Computed values

r2SCAN run on Pd2Au3Sn8 in P2/m, No. 10 finished: K_0 = 77 GPa
r2SCAN run on bismuth ruthenium oxide (Bi2Ru2O7) in Fd-3m, No. 227 finished: K_0 = 189 GPa
r²SCAN+rVV10 run on La6P2SeS3 in C2/m, No. 12 finished: K_0 = 82 GPa
r2SCAN run on GdYO3 in Pnma, No. 62 finished: K_0 = 147 GPa
r²SCAN+rVV10 run on Cs2PdSb2 in Cmcm, No. 63 finished: K_0 = 19 GPa
r2SCAN run on LaPd5InP2 in P4/mmm, No. 123 finished: K_0 = 142 GPa
r²SCAN+rVV10 run on Ba6AsSe3S2 in C2/m, No. 12 finished: K_0 = 41 GPa
r2SCAN run on MnZn5 in Cm finished: K_0 = 90 GPa
r2SCAN run on orthorhombic perovskite magnesium titanium trioxide finished: K_0 = 201 GPa; vs expt.: MgTiO3 (R-3): bulk modulus = 161 GPa (single crystal, high-pressure single-crystal X-ray diffraction)
r2SCAN run on Cu2IrGa in P4/mmm, No. 123 finished: K_0 = 201 GPa
r2SCAN run on NaTiO(AsO4) in P21/c, No. 14 finished: K_0 = 86 GPa
r2SCAN run on YNiP2 in I-4m2 finished: K_0 = 128 GPa